First-principles data

formula & space group & experiment & functional & heat of formation [eV atom⁻¹] \\
\hline
monoclinic iron(III) arsenate & - & formation enthalpy -899 kJ/mol, or -1.553 eV/atom (298.15 K, calorimetry) & HSE & -1.47 \\
SrZnSb2 & Pnma & - & r²SCAN & -0.69 \\
Pd15AuSb4 & P4/mmm, tetragonal & - & r²SCAN & -0.33 \\
NaGe3P3 & Pmc2_1, orthorhombic & - & r²SCAN & -0.22 \\
Hf4AlC2N & P6_3mc, hexagonal & - & r²SCAN & -1.14 \\
Pr2CuGa3 & P6/mmm, hexagonal & - & r²SCAN & -0.64 \\
Sc5Rh2Ga4 & Pbam, orthorhombic & - & r²SCAN & -0.81 \\
Ho5InTe4 & I4/m, tetragonal & - & r2SCAN+rVV10 & -1.35 \\
pyrargyrite Ag3SbS3 & R3c & formation enthalpy -141 kJ/mol (298 K, EMF) & r2SCAN+rVV10 & -0.20 \\
Ba2CaO3 & P-3m1, trigonal & - & rev-vdW-DF2 & -2.80 \\
Zn2Mo3O8 & P6_3mc, hexagonal & - & r2SCAN+U+rVV10 & -1.86 \\
Sr2GaPbN & P21/m & - & r²SCAN & -0.74 \\